[LDA] CuGaTeS (Cc): transverse speed of sound in a polycrystal = 2.462 km/s, elastic Debye temperature = 293.4 K
[WC] hexagonal FeGe, -3.6% strain along [1-100], no Poisson relaxation: net magnetic moment = 0.68 μB/atom; vs experimental value: unstrained FeGe (cubic B20, P213): saturation moment per atom 0.5 μB
[evGW0@r2SCAN] Ba6HfO8 (Fm-3m): calculated band gap = 3.94 eV
[HSE06] rock-salt ZnO (Fm-3m), -1.5% uniaxial strain along [001]: calculated smallest direct gap = 3.733 eV; vs experimental value: unstrained ZnO (P63mc): band gap 3.2 eV (bulk)
[rVV10] ScGeSbS4 (R3m): elastic constant C13 = 21.88 GPa, elastic constant C33 = 43.77 GPa, elastic constant C44 = 22.11 GPa, Poisson's ratio (Hill average) = 0.253
[HSE06] HfAg2In (Fm-3m): calculated band gap = 0.00 eV
[r²SCAN] CsCdAs (P4/nmm): formation energy = -0.56 eV/atom
[r²SCAN] KAsF4 (C2), +1.5% biaxial strain in the (001) plane, other dimensions held: lowest optical phonon at the zone centre (negative if imaginary) = 82.04 cm⁻¹, mean electronic relative permittivity = 2.104, long-wavelength refractive index (mean over directions) = 1.450
[HSE06] ZrS (P4/nmm), +2% biaxial strain in the (001) plane (remark: doubtful): mean Fermi velocity = 5.852 10⁵ m/s, energy relative to the unstrained cell = 7.620 meV/atom
[HSE06] TiNi2 (Cmcm), +1% uniaxial strain along [010] (remark: without LO-TO splitting): highest zone-center phonon frequency = 296 cm-1
[LDA] Rb2NaInF6 (I4/m): calculated smallest direct gap = 5.297 eV
[rSCAN] CaRhSi3 (I4mm): density of states within about 0.2 eV of the Fermi level = 0.367 states/eV per atom
[r2SCAN+rVV10] AgAlSiSe4 (I-4): formation energy = -0.63 eV/atom
[PET-OMat-S (machine-learned potential)] Sc2SbAsSe6 (Pm): formation energy = -0.91 eV/atom
[OFR2] CoGe2 (Cmce), +0.75% biaxial strain in the (001) plane: density of states within about 0.4 eV of the Fermi level = 0.445 states/eV per atom
[r2SCAN+rVV10] CaFeO4 (I41/a): formation energy = -1.85 eV/atom